Computed values

Formula; Space group; Case; lab value; Functional; Theoretical band gap [eV]
La3SnN2; I4/mmm; at 2 GPa; -; DFT-r2SCAN; 0.00
PdAg2Sn4; C2/m; -; -; DFT-r2SCAN; 0.00
cubic Cu6SnMoS8; F-43m; sheared by +1.8% between the [110] and [001] axes; -; B3PW91; 2.13
orthorhombic C7BrF4N; Pna2_1; P = 2 GPa; -; HSE06+D3; 4.16
rhombohedral Ru3Ir2Ni2; R-3m; (10-10) biaxial strain, ε = +2%; -; DFT-PBEsol; 0.00
orthorhombic Cs2ZnSi; Cmcm; (001) biaxial strain, ε_∥ = -3%, ε_⊥ = 0; -; HSEsol+SOC; 0.94
tetragonal PrAuAl3; I4mm; -; -; DFT-HSE06; 0.00
monoclinic InAl3P2SbAs; Cm; (100) biaxial strain, ε_∥ = +2%, ε_⊥ = 0; -; optB86b-vdW; 0.67
orthorhombic Ag2CuInS4; Fmm2; -; -; DFT-HSE06; 0.00
tetragonal Mn4Co5; I4/mmm; -; -; optB88-vdW; 0.00
orthorhombic SrCaAgN; Cmcm; -; -; optB88-vdW; 0.00
fluorite-type AuIn2; -; sheared by +3.6% between the [001] and [110] axes; unstrained AuIn2 (Fm-3m): band gap = 0 eV (a metal, no gap); DFT-HSE06; 0.00